formula & symmetry & system & observed & method & calculated smallest valence-to-conduction band gap at the same k-point [eV] \\
\hline
rhombohedral strontium vanadium oxide (Sr$_{3}$V$_{2}$O$_{8}$) & R$\bar{3}$m & biaxial ε$_{∥}$ = +3%, (0001) plane & unstrained Sr3V2O8 (R-3m): band gap 3.45 eV (powder, 295 K, UV-visible diffuse reflectance) & mBJ & 4.665 \\